| compound | symmetry | system | expt. | functional | remark | result |
|---|---|---|---|---|---|---|
| ScMnFeCo3 | R3m | - | - | DFT-PBEsol | - | density of states within about 0.4 eV of the Fermi energy 1.015 states/eV per atom; degree of spin polarisation around EF -30.98 %; Voigt–Reuss–Hill shear modulus 67.03 GPa; E_VRH 175.4 GPa; Γ-point frequency of the computational cell's topmost phonon branch 388.6 cm⁻¹; maximum atom-resolved spin moment 3.494 μB |
| Fe2Ga2S5 | P-3m1 | - | - | DFT-HSE06 | not the ground state | computed bandgap 1.73 eV |
| rutile GeO2 | P42/mnm | - | band gap = 4.68 eV (rutile, 10 K, optical absorption) | rSCAN | - | computed direct band gap 2.445 eV |
| ceria (CeO2) | Fm-3m | -1.6% biaxial strain in the (001) plane | unstrained CeO2 (Fm-3m): volume = 13.19 Å³/atom (295 K, diffraction) | DFT-r2SCAN | - | cell volume per atom 13.1 A^3/atom |
| K2Tl2SeS3 | Fmm2 | - | - | PET-OMAD-S (machine-learned potential) | - | Voigt–Reuss–Hill shear modulus 11.63 GPa; E_VRH 29.82 GPa; Γ-point frequency of the computational cell's topmost phonon branch 285.4 cm⁻¹; excess enthalpy over a mechanical mixture of I4/mcm KTlSe2 and I4/mcm KTlS2 4.154 meV atom⁻¹; Poisson's ratio (Voigt–Reuss–Hill average) 0.283; longitudinal sound speed in the polycrystalline material 2.708 km/s |
| Ti3MnAu8 | Immm | - | - | DFT-r2SCAN | - | ρ_calc 14.56 g/cm3; average nearest-neighbor distance 2.783 Å; unit-cell edge length a 4.849 Å; unit-cell parameter b 8.588 Å; cell length c 9.718 Å; avg. distance from Mn to its 10 NNs 2.833 Å |
| CaPdAg4 | F-43m | +1% biaxial strain in the (111) plane, other dimensions held | - | DFT-r2SCAN | - | lowest zone-centre optic mode frequency (negative when imaginary) 25.99 cm⁻¹ |
| NbFeCoSi | F-43m | - | - | WC | - | density of states within about 0.2 eV of the Fermi energy 0.324 states/eV per atom; mean Fermi speed 2.568 10⁵ m/s; degree of spin polarisation around EF 88.07 %; maximum atom-resolved spin moment 1.102 μB |